Simulation summary

Calculations on Li2CN2 (I4/mmm) (+1.5% biaxial strain in the (001) plane) with LDA yield a calculated band-gap energy of 3.4 eV.

Calculations on B2 CoAl (+2.25% biaxial strain in the (111) plane, other dimensions held) with PBEsol yield a density of states within about 0.2 eV of the Fermi energy of 0.462 states/eV per atom, a Fermi velocity averaged over the Fermi surface of 3.030 10⁵ m/s, an intraband plasma frequency ω_p (isotropic average) of 3.975 eV, a Drude ħω_p (ab-plane component) of 3.962 eV, a c-axis unscreened plasma energy of 4.000 eV and a direction-averaged ρλ of 16.98 10⁻¹⁶ Ω m².

With PBE, we obtain for CaF₂ (No. 225) (-1% biaxial strain in the (001) plane) a directional harmonic mean hole mass ⟨1/m_h*⟩⁻¹ of 1.957 m0, an E(ε) − E(0) of 1.455 meV/atom and a mean in-plane normal stress in the tension-positive convention of -1.712 GPa.

With PET-OMat-S (machine-learned potential), we obtain for WGeSi (No. 129) a bulk modulus K of 177 GPa.

Calculations on hcp Re (at 2 GPa) with PBEsol yield an elastic stiffness constant C13 of 249.8 GPa, an elastic stiffness constant C33 of 727.1 GPa, an elastic stiffness constant C44 of 173.8 GPa, a Poisson's ratio (Hill) of 0.302, a longitudinal sound velocity v_l (polycrystalline) of 5.561 km s⁻¹ and a v_t (polycrystal) of 2.963 km s⁻¹. Experimentally, Re (P63/mmc) at ambient pressure has a C13 of 206 GPa (single crystal, 300 K), a C33 of 682.7 GPa (single crystal, 300 K), a longitudinal speed of sound of 5.33 km/s (ultrasonic) and a transverse speed of sound of 2.89 km/s (polycrystal). Experimentally, Re (hcp, P63/mmc) at ambient pressure has a Poisson's ratio of 0.3. Experimentally, Re (hexagonal, P63/mmc) at ambient pressure has a C44 of 161 GPa (single crystal, 298 K).

Calculations on B1 MgO (at 4.5 GPa) with PBE yield a m_e* of 0.35 m0.

Calculations on HfMoN2 (P-6m2) with r2SCAN yield a ΔH_f of -0.9 eV atom⁻¹.

With optB86b-vdW, we obtain for rock-salt HfN (+2% uniaxial strain along [001]) a density of states within about 0.2 eV of the Fermi energy of 0.311 states/eV per atom, a Fermi velocity averaged over the Fermi surface of 10.56 10⁵ m/s, an intraband plasma frequency ω_p (isotropic average) of 9.121 eV, a Drude ħω_p (ab-plane component) of 9.212 eV, a c-axis unscreened plasma energy of 8.938 eV and a direction-averaged ρλ of 6.633 10⁻¹⁶ Ω m². In the lab, HfN (Fm-3m) shows a plasma energy of 7.3 eV (film, 295 K, Drude-Lorentz fit to published optical spectra) and a plasma energy of 8.09 eV (film, 295 K, Drude-Lorentz fit to published optical spectra).